With PBEsol, we obtain for TiNbO<sub>4</sub> (Cmmm) ([001]–[010] shear strain: +1.12%) a mean distance to the nearest neighbour of 1.982 Å, a shortest distance from Ti to its first shell of neighbours of 1.970 Å and a longest distance from Ti to its first shell of neighbours of 1.988 Å.
Calculations on 1T-zirconium(IV) selenide (P-3m1) with GW (G0W0 from LDA) yield a calculated smallest direct gap of 1.530 eV. Experimentally, ZrSe2 (P-3m1) has a smallest direct gap of 1.61 eV.
With PBE, we obtain for MnFeCo (I4mm) (+1% axial strain in the [100] direction) a calculated band gap of 0.00 eV.
With LDA, we obtain for barium dichloride (BaCl<sub>2</sub>) (P-3m1) a bulk modulus of 18 GPa. Experimentally, BaCl2 (Pnma) has a bulk modulus of 47.2 GPa.
With PBE0@PBE, we obtain for Ga<sub>4</sub>Al<sub>4</sub>P<sub>7</sub>As (P3m1) (+1% axial strain in the [0001] direction) a calculated band gap of 2.47 eV.
With HSE06, we obtain for an isolated sheet of InSbS<sub>3</sub> (constrained to the BiSbS<sub>3</sub> lattice) (remark: doubtful) an ionization potential of 6.70 eV.
Calculations on PbSrHf2O6 (P4/mmm) with PBEsol yield a mean electron effective mass of 0.63 electron masses.
Calculations on PtNiGeSi (P2<sub>1</sub>/m) with PBEsol yield a volume of 14.1 Å³ per atom.
With HSE06@PBE, we obtain for monoclinic sodium azide (P = 4.5 GPa) a calculated band gap of 5.64 eV.
Calculations on Ga<sub>3</sub>AsSb<sub>2</sub> (P3m1) (+3% biaxial strain parallel to (0001)) with r²SCAN yield a volume of 28.1 Å³ per atom.
With AM05, we obtain for titanium monoarsenide (TiAs) (Fm-3m) a formation energy of -0.87 eV per atom. Measurements on TiAs (P63/mmc) find a formation enthalpy of -35.8 kcal/mol (298 K).
Calculations on MgPbO<sub>3</sub> (R3c) with PBEsol yield a mean electron effective mass of 0.27 electron masses.
Calculations on NiAg (Pm-3m) with SevenNet-l3i5 (machine-learned potential) yield a volume of 14.6 Å³ per atom.
With PBEsol, we obtain for CoNi3Ge2Si2 (Pm) (+1.5% uniaxial strain along [010]) a volume of 12.4 Å³ per atom.
With r²SCAN, we obtain for C15 LaPt<sub>2</sub> a density of 14.69 g/cm³, a mean distance to the nearest neighbour of 2.924 Å, a lattice constant a of 7.822 Å and a mean distance from the Pt site to its 6 nearest neighbours of 2.765 Å. As measured, it has a = 7.774 Å (diffraction).
Calculations on CaCeZr<sub>2</sub>O<sub>7</sub> (Imma) with PBE yield a longest distance from Ce to its first shell of neighbours of 2.567 Å.